triclinic Cu1 Ga4 Ni1 S8 [#1] by DFT (r2SCAN) -> largest site-resolved magnetic moment 1.40 Bohr magnetons, magnetic polarization J 0.00 T, ferromagnetic stabilization energy relative to the lowest competing magnetic order -17.1 meV per magnetic atom
orthorhombic Cl1 Mo1 N1 [#59] by r²SCAN+D4 -> mass density 4.86 g/cm^3, energy above the lowest-energy combination of other phases 125 meV atom⁻¹, electronic DOS g(E_F) 0.22 per eV per atom
tetragonal Br6 Cs2 W1 [#123] by r²SCAN+rVV10 -> computed E_g 0.00 eV
orthorhombic Cl1 Rh1 Te1 [#59] by r²SCAN+D4 -> magnetization M 0.00 Bohr magnetons per atom
rhombohedral Co7 Cu1 Fe1 [#146] by DFT (r2SCAN) -> V/N 11.2 Å³ per atom
orthorhombic Ga1 Ge1 Mo1 [#43] by DFT (r2SCAN) -> V/N 15.1 Å³ per atom
monoclinic Cr2 F6 Rb1 [#15] by r²SCAN+U -> computed E_g (direct) 0.92 eV
rhombohedral Fe5 Li1 O8 [#160], pH: 14 by a Pourbaix diagram (r²SCAN+U, with tabulated energies of ions and oxides) -> energy above the Pourbaix hull at pH = 14 and E = 1.5 V 0.04 eV/atom, fraction of non-O, non-H atoms dissolved or released as gas at pH 14 and 1.5 V 17 %, volume of oxygen-bearing solid decomposition products relative to the original volume at 1.5 V and pH 14 0.9
tetragonal Mg1 Mn5 O8 [#119] by r²SCAN+U -> computed E_g (direct) 1.48 eV
Sr2CO4 [Pnma] by DFT (r2SCAN) -> V/N 12.0 Å³ per atom
tetragonal Ca1 Co2 O4 [#88] by r²SCAN+U -> ΔH_f -1.78 eV/atom
RbCu2I2Br [Cmcm] by r²SCAN+rVV10 -> magnetization M 0.00 Bohr magnetons per atom
half-Heusler HfPtPb by DFT (r2SCAN) -> computed E_g (direct) 1.05 eV
MnIn2VI6 [P21/c] by r²SCAN+U+rVV10 -> largest site-resolved magnetic moment 4.63 Bohr magnetons, magnetic polarization J 0.27 T, ferromagnetic stabilization energy relative to the lowest competing magnetic order 5.7 meV per magnetic atom
tetragonal Ag2 K1 S2 Tl1 [#129] by DFT (r2SCAN) -> V/N 23.6 Å³ per atom
orthorhombic O5 Pb2 Re1 [#72] by DFT-PBEsol -> mass density 8.93 g/cm^3, electronic DOS g(E_F) 0.08 per eV per atom
Fe4O5 [Cmcm], element: Fe by PBEsol+U+V -> mean linear-response U 6.49 eV, metal–ligand Hubbard ⟨V⟩ (LR) 0.80 eV, d-orbital contribution to the valence band maximum from PBEsol+U+V 28 %
Cs3Cr2Cl7F2 [Cm] by r²SCAN+U -> V/N 27.8 Å³ per atom
hexagonal B4 Hf2 N1 Ta1 [#194] by the learned potential PET-MAD, at its own relaxed structure and not DFT's -> MLIP-relaxed volume 10.03 Å³ per atom, formation energy from geometry optimization with a machine learning interatomic potential alone -1.161 eV/atom, ΔE_hull from MLFF-only structural relaxation 33 meV atom⁻¹
alpha-SnSe [#62] by vdW-DF-cx -> mass density 6.26 g/cm^3; vs measured: density 6.179 g/cm³ (273 K)
triclinic Mn1 O6 V3 [#1] by r²SCAN+U -> computed E_g (direct) 0.54 eV
Cs2TiCl4F2 [C2/m] by r²SCAN+rVV10 -> magnetization M 0.00 Bohr magnetons per atom
tetragonal N2 Sr1 Ti1 [#129] by DFT (r2SCAN) -> V/N 14.6 Å³ per atom
alpha-MnAs [#194], transition: Curie by PBE linear response, mean field -> mean-field Curie temperature from linear-response theory 733 K
NiF3 [R-3] by r²SCAN+U fit to orders, Monte Carlo -> Curie temperature from exchange parameters fitted to energies of magnetic configurations 84 K
cubic As4 La3 [#220] by DFT-PBEsol -> V/N 25.4 Å³ per atom
Ba2Mg14Cd3 [R-3m] by DFT (r2SCAN) -> mass density 3.25 g/cm^3, crystal binding energy relative to isolated atoms 1.78 eV/atom, electronic DOS g(E_F) 0.47 per eV per atom
Ca8NiP [R3m] by DFT (r2SCAN) -> ΔH_f -0.26 eV/atom
monoclinic Li2 O3 Sn1 [#12] by DFT-PBE -> V/N 10.3 Å³ per atom
orthorhombic La1 Na1 O6 Ti2 [#44] by DFT (r2SCAN) -> computed E_g 2.44 eV
Na2TmScO4 [R-3m] by DFT (r2SCAN) -> mass density 5.42 g/cm^3, energy above the lowest-energy combination of other phases 21 meV atom⁻¹
Ag2OsNbO6 [C2] by DFT (r2SCAN) -> largest site-resolved magnetic moment 1.31 Bohr magnetons, magnetic polarization J 0.00 T, ferromagnetic stabilization energy relative to the lowest competing magnetic order -42 meV per magnetic atom